Computed values

Compound & Symmetry & Case & Method & Result & experiment \\
\hline
Ba$_2$Mg$_2$As$_2$O & I4/mmm, No. 139 & - & DFT-PBEsol & volume 23 Å³ per atom & - \\
SrO & P63/mmc & - & PET-OMat-S (machine-learned potential) & volume 21 Å³ per atom & SrO (Fm-3m): volume 17.19 Å³/atom (298 K, diffraction) \\
alpha-lithia & - & uniaxial [110] strain of +2.4%, laterally clamped & MS-PBEl & calculated smallest direct gap 5.603 eV & - \\
Sr$_2$Au & Pnnm, No. 58 & +2.4% (010) biaxial strain & PET-MAD-S 1.6 (machine-learned potential) & energy relative to the unstrained cell 3.633 meV/atom; mean in-plane stress, positive in tension 0.565 GPa & - \\